Au1 Cl3 Cu2 (P3̄m1, trigonal)
functional: LDA (VWN)
remark: doubtful
density of states within about 0.2 eV of the Fermi level: 0.201 states/eV per atom

orthorhombic calcium dichloride (Pnnm, orthorhombic)
functional: PW91
theoretical band gap: 5.37 eV
experimental value: band gap 10.5 eV (single crystal, XPS and quantum yield)

1T-hafnium(IV) sulfide (P3̄m1, trigonal), -1.5% biaxial strain in the (0001) plane
functional: DFT (r2SCAN)
mean electron mass: 0.52 electron masses

B1 C1 Cr1 (P6̄m2, hexagonal)
functional: DFT (LDA)
energy of formation: 0.17 eV per atom

C4 Mo1 Nb1 W2 (Pmm2, orthorhombic)
functional: DFT-PBEsol
theoretical band gap: 0.00 eV

Fe2 Ni4 Pd1 Pt1 (Pmmm, orthorhombic), -2% biaxial strain in the (001) plane
functional: DFT-PBEsol
density of states within about 0.2 eV of the Fermi level: 0.835 states/eV per atom
spin polarisation near the Fermi level: -59.91 %
largest spin moment on one atom: 2.955 μB
energy relative to the unstrained cell: 9.633 meV/atom
mean in-plane stress, positive in tension: -6.545 GPa

Ge1 Hf1 N4 Sn2 (Cm, monoclinic), +1.2% shear strain between [100] and [010]
functional: DFT-PBE
energy relative to the unstrained cell: 0.329 meV/atom
shear stress: 0.557 GPa

ordered Mg₀.₇₅Zn₀.₂₅O (Cmmm, orthorhombic), -1.6% uniaxial strain along [010]
functional: DFT-PBEsol
energy relative to the unstrained cell: 1.841 meV/atom
uniaxial stress, positive in tension: -3.933 GPa

ordered Hf₀.₅Ti₀.₅Se₂ (I4̄m2, tetragonal)
functional: DFT (r2SCAN)
remark: doubtful
density of states within about 0.2 eV of the Fermi level: 0.113 states/eV per atom

Cr4 Cu1 Ga1 S8 (F4̄3m, cubic), -1% uniaxial strain along [111]
functional: DFT-PBE
lattice constant a: 9.958 Å
density: 4.021 g/cm³
mean distance to the nearest neighbour: 2.329 Å
shortest distance from Cr to its first shell of neighbours: 2.367 Å
longest distance from Cr to its first shell of neighbours: 2.440 Å
experimental value: unstrained Cr4 Cu1 Ga1 S8 (cubic breathing pyrochlore (A-site ordered spinel), F-43m): a = 9.907 Å (35 K, powder XRD)

PbCrGeO5 (C2/c)
functional: DFT (r2SCAN)
net moment: 0.25 μB per atom

copper monochloride (P4₂/ncm, tetragonal)
functional: optB86b-vdW
remark: doubtful: it includes the strain energy of another functional's geometry
energy relative to the I41/amd structure: -6.41 meV/atom

S2 Se2 Ta1 Ti1 (P3m1, trigonal)
functional: AM05
density of states within about 0.4 eV of the Fermi level: 0.544 states/eV per atom

Ga5 N6 Y1 (P2/m, monoclinic)
functional: DFT-PBE
remark: doubtful: it includes the strain energy of another functional's geometry
energy of formation: -0.20 eV per atom

Mo1 Te4 Ti1 (Pmn2₁, orthorhombic)
functional: PBE+D3(BJ)
density of states within about 0.4 eV of the Fermi level: 0.565 states/eV per atom

Hf2 O12 Si2 Sn1 Zr1 (C2, monoclinic), -3% uniaxial strain along [010]
functional: PET-OMAD-S (machine-learned potential)
energy relative to the unstrained cell: 2.159 meV/atom
uniaxial stress, positive in tension: -1.082 GPa

C4 Si1 Ti6 V1 (P6̄m2, hexagonal), +3% biaxial strain in the (10-10) plane, other dimensions held
functional: SCAN
net moment: 0.12 μB per atom

ordered Hf₀.₅Zr₀.₅Se₂, atomically thin sheet, +1% uniaxial strain along a shortest lattice vector
functional: DFT (LDA)
transverse strain in the plane: -0.199 %

Fe1 Mn1 Pt2 (I4̄m2, tetragonal), -1% uniaxial strain along [001]
functional: MACE-MPA-0 (machine-learned potential)
volume: 14.3 Å³ per atom

Cd8 S2 Se3 Te3 (Pmm2, orthorhombic)
functional: SevenNet-l3i5 (machine-learned potential)
lowest optical phonon at the zone centre (negative if imaginary): -97.57 cm⁻¹

hexagonal lithium manganese borate
functional: DFT (r2SCAN)
net moment: 0.28 μB per atom

ordered SnS₀.₅Se₀.₅ (R3̄m, rhombohedral), -3% biaxial strain in the (10-10) plane, other dimensions held
functional: DFT-PBE
energy relative to the unstrained cell: 19.26 meV/atom
mean in-plane stress, positive in tension: -4.058 GPa

Cr3Si-type trimolybdenum silicide, +3% shear strain between [110] and [001]
functional: DFT (LDA)
remark: doubtful
density of states within about 0.2 eV of the Fermi level: 0.489 states/eV per atom

Mg2 O3 Zn1 (P3̄m1, trigonal), +1.6% uniaxial strain along [1-100], other dimensions held
functional: HSE06@PBE
theoretical smallest direct gap: 4.976 eV

w-aluminium nitride, +1% uniaxial strain along [0001], other dimensions held
functional: GW (G0W0 from LDA)
theoretical smallest direct gap: 5.799 eV
experimental value: unstrained AlN (wurtzite, P63mc): band gap 6.0 eV (300 K)

Ga7P4As2Sb (Cm)
functional: PBE+D3(BJ)
energy of formation: -0.31 eV per atom

Si2 Ta1 Zr1 (Pmc2₁, orthorhombic)
functional: DFT-PBEsol
volume: 16.0 Å³ per atom

CuInSn2P4 (I-4)
functional: DFT (LDA)
remark: doubtful: the gap is so narrow that the bands may be crossed or inverted
theoretical smallest direct gap: 0.119 eV

KNaNb2O6 (R3)
functional: vdW-DF2
mean electron mass: 0.79 electron masses

In1 Pb4 Te5 (I4/mmm, tetragonal), -1% uniaxial strain along [100]
functional: DFT (r2SCAN)
energy relative to the unstrained cell: 0.490 meV/atom
uniaxial stress, positive in tension: -0.477 GPa

Pb4SnS3Te2 (I4mm)
functional: PET-OMat-S (machine-learned potential)
volume: 30.0 Å³ per atom

silicon(IV) oxide (Pna2₁, orthorhombic), +1.5% shear strain between [100] and [010]
functional: DFT (r2SCAN)
theoretical band gap: 6.25 eV
experimental value: unstrained SiO2 (amorphous, fused silica): band gap 9.0 eV (298 K)